Benchmark for Ta3AlC2 MAX phase

Volume: calculated: PBEsol 13.07 Å³/atom; LDA 12.79 Å³/atom; HSE06 13.13 Å³/atom; revPBE 13.49 Å³/atom; SevenNet-l3i5 (machine-learned potential) 13.43 Å³/atom; AM05 13.01 Å³/atom; r²SCAN 13.21 Å³/atom; PET-OMat-S (machine-learned potential) 13.43 Å³/atom; PET-MAD-S 1.6 (machine-learned potential) 13.15 Å³/atom; PBE 13.36 Å³/atom; PET-OMAD-S (machine-learned potential) 13.07 Å³/atom; SevenNet-0 (machine-learned potential) 13.41 Å³/atom; TM 13.11 Å³/atom; rev-vdW-DF2 13.22 Å³/atom | measured: 13.32 Å³/atom (293 K, diffraction); 13.18 Å³/atom (293 K, diffraction)